Formula; Symmetry; Theory; V/N [Å^3/atom]; experiment
orthorhombic NiIrSb₂; Pnnm, No. 58; r²SCAN; 18.4; -
rhombohedral Be₁₂CON₆; R3̄, No. 148; r²SCAN; 6.9; -
triclinic Zn₁₆Sn₈Si₈BiP₃₁; P1, No. 1; r²SCAN; 21.0; -
RhPt3Sb4; P2/m; r²SCAN; 20.4; -
monoclinic Ti₂GeSeS₄; P2₁/m, No. 11; r²SCAN; 21.4; -
tetragonal NaCrAs; P4/nmm, No. 129; r2SCAN+rVV10; 19.3; -
TlAgSi2O6; C2/c; r²SCAN; 12.5; -
orthorhombic Mg₃Pt₃Au₂B; Pmc2₁, No. 26; r²SCAN; 15.6; -
Cu8As15TeO48; C2; r²SCAN; 10.1; -
triclinic Ba₄Sc₇HfZr₄AsS₂₃; P1, No. 1; r2SCAN+rVV10; 26.6; -
ScRh2Sn; I4/mmm; r²SCAN; 16.4; -
SrAgAlGe2; I-4m2; r²SCAN; 21.4; -
cubic elemental tantalum (Ta); I4̄3m, No. 217; r²SCAN; 18.5; Ta (P-421m): volume = 18.34 Å³/atom (diffraction)
orthorhombic Cu₂CdSiS₄; Pnma, No. 62; r2SCAN+rVV10; 19.1; Cu2CdSiS4 (Pmn21): volume = 19.24 Å³/atom (diffraction)
orthorhombic TiNb₂C₃; Immm, No. 71; r²SCAN; 10.9; -
Mg4Cr3TiN8; R-3m; PBEsol; 9.1; -
TaPd2Pt; I4/mmm; LDA; 14.8; -
cubic BiInTe₂; Fd3̄m, No. 227; r²SCAN; 33.6; -
tetragonal Na₂InAlSe₄; I4̄2m, No. 121; r²SCAN; 24.3; -
hexagonal La₄CuAlAs₂F₂; P6₃/mmc, No. 194; r²SCAN; 24.0; -
tetragonal NaAlGeSe₄; I4̄, No. 82; r2SCAN+rVV10; 27.2; -
triclinic Bi₃AsO₆; P1̄, No. 2; HSE06+D3; 16.8; -
orthorhombic sodium aluminum dioxide (NaAlO₂); Pna2₁, No. 33; r²SCAN; 12.2; -
cubic In₂V₂O₇; Fd3̄m, No. 227; HSE06; 10.7; -